Calculated properties

r2SCAN+U run on La2MnSbO7 (Imma, no. 74) (remark: has imaginary modes; without LO-TO splitting) finished: highest-frequency Γ mode without LO–TO splitting = 700 cm-1
r2SCAN run on Tl2NpO4 (thallium neptunium oxide) (I4/mmm, no. 139) (remark: has imaginary modes; without LO-TO splitting) finished: highest-frequency Γ mode without LO–TO splitting = 663 cm-1
r2SCAN run on CaMgGe2O6 (C2/c) (remark: without LO-TO splitting) finished: highest-frequency Γ mode without LO–TO splitting = 854 cm-1
r2SCAN run on BaRh(PO4)2 (C2/m) (remark: without LO-TO splitting) finished: highest-frequency Γ mode without LO–TO splitting = 1148 cm-1
r2SCAN run on Ba2(CO3)F2 (Pbcn, no. 60) (remark: without LO-TO splitting) finished: highest-frequency Γ mode without LO–TO splitting = 1483 cm-1
r2SCAN run on YRhTe (yttrium rhodium telluride) (F-43m, no. 216) (remark: without LO-TO splitting) finished: highest-frequency Γ mode without LO–TO splitting = 184 cm-1
r2SCAN run on LaSiF7 (P2_1/c, no. 14) (remark: without LO-TO splitting) finished: highest-frequency Γ mode without LO–TO splitting = 841 cm-1
r2SCAN+rVV10 run on CsMgPO4·6H2O (P6_3mc, no. 186) (remark: has imaginary modes; without LO-TO splitting) finished: highest-frequency Γ mode without LO–TO splitting = 3378 cm-1
r2SCAN run on BaSrPdO3 (barium strontium palladium oxide) (Imm2, no. 44) (remark: without LO-TO splitting) finished: highest-frequency Γ mode without LO–TO splitting = 555 cm-1
r2SCAN run on In3CrS6 (indium chromium sulfide) (R3, no. 146) (remark: without LO-TO splitting) finished: highest-frequency Γ mode without LO–TO splitting = 346 cm-1
r2SCAN+U run on Ca2Mn(BO3)2 (C2/m, no. 12) (remark: has imaginary modes; without LO-TO splitting) finished: highest-frequency Γ mode without LO–TO splitting = 1297 cm-1
r2SCAN run on RhPSe (P2_13, no. 198) (remark: without LO-TO splitting) finished: highest-frequency Γ mode without LO–TO splitting = 395 cm-1
r2SCAN run on BaAl2O(BO3)2 (R32, no. 155) (remark: without LO-TO splitting) finished: highest-frequency Γ mode without LO–TO splitting = 1293 cm-1
r2SCAN run on Ca6TiO8 (calcium titanium oxide) (Fm-3m, no. 225) (remark: without LO-TO splitting) finished: highest-frequency Γ mode without LO–TO splitting = 587 cm-1
r2SCAN+rVV10 run on PS2F (Pnna, no. 52) (remark: without LO-TO splitting) finished: highest-frequency Γ mode without LO–TO splitting = 810 cm-1
r2SCAN run on La4Al3O10 (lanthanum aluminum oxide) (I4/mmm, no. 139) (remark: has imaginary modes; without LO-TO splitting) finished: highest-frequency Γ mode without LO–TO splitting = 669 cm-1
r2SCAN+rVV10 run on SrCuTaS4 (P21/m) (remark: has imaginary modes; without LO-TO splitting) finished: highest-frequency Γ mode without LO–TO splitting = 451 cm-1
r2SCAN run on Co3VSe2S2 (Cmm2, no. 35) (remark: without LO-TO splitting) finished: highest-frequency Γ mode without LO–TO splitting = 424 cm-1
r2SCAN+U run on α-VO(TeO3) (remark: without LO-TO splitting) finished: highest-frequency Γ mode without LO–TO splitting = 820 cm-1
r2SCAN run on Lu15YO24 (lutetium yttrium oxide) (C2, no. 5) (remark: without LO-TO splitting) finished: highest-frequency Γ mode without LO–TO splitting = 614 cm-1
r2SCAN run on Mn3Al2Si3 (P-1) (remark: without LO-TO splitting) finished: highest-frequency Γ mode without LO–TO splitting = 497 cm-1
r2SCAN+U run on In2VO5 (indium vanadium oxide) (Cmcm, no. 63) (remark: has imaginary modes; without LO-TO splitting) finished: highest-frequency Γ mode without LO–TO splitting = 785 cm-1
r2SCAN run on LaRh2Si2 (lanthanum rhodium silicide) (I4/mmm, no. 139) (remark: without LO-TO splitting) finished: highest-frequency Γ mode without LO–TO splitting = 343 cm-1
r2SCAN run on barium chromate(VI) (Pnma, no. 62) (remark: has imaginary modes; without LO-TO splitting) finished: highest-frequency Γ mode without LO–TO splitting = 1005 cm-1
r2SCAN+rVV10 run on indium monoantimonide-I (remark: without LO-TO splitting) finished: highest-frequency Γ mode without LO–TO splitting = 177 cm-1; vs experiment: highest zone-centre phonon = 180 cm⁻¹ (zinc blende, Raman spectroscopy)
r2SCAN run on ZnSn(SO4)3 (R3c, no. 161) (remark: has imaginary modes; without LO-TO splitting) finished: highest-frequency Γ mode without LO–TO splitting = 1364 cm-1
r2SCAN run on TmRuSi (thulium ruthenium silicide) (Pnma, no. 62) (remark: without LO-TO splitting) finished: highest-frequency Γ mode without LO–TO splitting = 359 cm-1
r2SCAN run on BaCa(O2)2 (P-1) (remark: without LO-TO splitting) finished: highest-frequency Γ mode without LO–TO splitting = 930 cm-1
r2SCAN run on AlB2-type BaGa2 (remark: without LO-TO splitting) finished: highest-frequency Γ mode without LO–TO splitting = 188 cm-1
r2SCAN run on intermetallic SrZn2 (Imma, no. 74) (remark: without LO-TO splitting) finished: highest-frequency Γ mode without LO–TO splitting = 147 cm-1
r2SCAN+rVV10 run on LiTlHPO3 (C2, no. 5) (remark: without LO-TO splitting) finished: highest-frequency Γ mode without LO–TO splitting = 2349 cm-1
PBEsol+U run on Nb3O5 (Cc) (remark: without LO-TO splitting) finished: highest-frequency Γ mode without LO–TO splitting = 728 cm-1